With r²SCAN, we obtain for Li3MgNi4O8 [C2/m, monoclinic] a formation energy of -1.7 eV/atom.

Calculations on RbTeF5 [I4mm] with PBE0 yield a calculated least direct gap of 7.67 eV, a density of 2.42 g/cm³ and an energy above competing phases of 41 meV/atom.

Calculations on BaFeSi [P21/m] with r²SCAN yield a largest atomic moment of 2.48 μB, a magnetisation of 0.00 T, a size of the spin polarisation at Fermi level of 0.0 % and a lead of parallel spins over the best other order of -56 meV per magnetic atom.

With r²SCAN, we obtain for Be3BN3 [P6_3/mmc, hexagonal] a density of 2.48 g/cm³, an energy above competing phases of 178 meV/atom and a cohesive energy of 5.65 eV/atom.

With r²SCAN, we obtain for La2Ru2Cd [P4/mbm] a volume of 23 Å³/atom.

With r²SCAN+rVV10, we obtain for MgV2N4 [R-3m, rhombohedral] a formation energy of -0.9 eV/atom.

Calculations on KCuMnS2 [P4_2/mmc, tetragonal] with a test of r²SCAN's magnetic order (no splitting calculated) yield a mean altermagnetic splitting in HSE06 of 0.000 eV.

With r²SCAN+rVV10, we obtain for K2MgCl4 [I4/mmm, tetragonal] a formation energy of -2.3 eV/atom.

With derived from a Pourbaix diagram (r²SCAN+U, with tabulated energies of ions and oxides), we obtain for perovskite YbNiO3 [P2_1/c, monoclinic] a largest driving force per Ni atom to decompose in water at pH 0 from 1.23 to 1.8 V of 2.68 eV.

With GGA-PBE, we obtain for U2AsN2 [P-3m1, trigonal] a largest atomic moment of 1.17 μB, a magnetisation of 0.40 T, a size of the spin polarisation at Fermi level of 93 % and a lead of parallel spins over the best other order of 22 meV per magnetic atom. In experiments on it, the ordered moment is 1.3 μB (for U, 4.2 K).

With r²SCAN+rVV10, we obtain for Rb2PbCuBr6 [C2/c, monoclinic] (remark: the magnetic order is undecided) a magnetic moment of 0.0 μB/atom.

Calculations on Ba2ScUO6 [Fm-3m, cubic] with r²SCAN yield a density of 7.05 g/cm³, an energy above competing phases of -79 meV/atom and a cohesive energy of 6.64 eV/atom.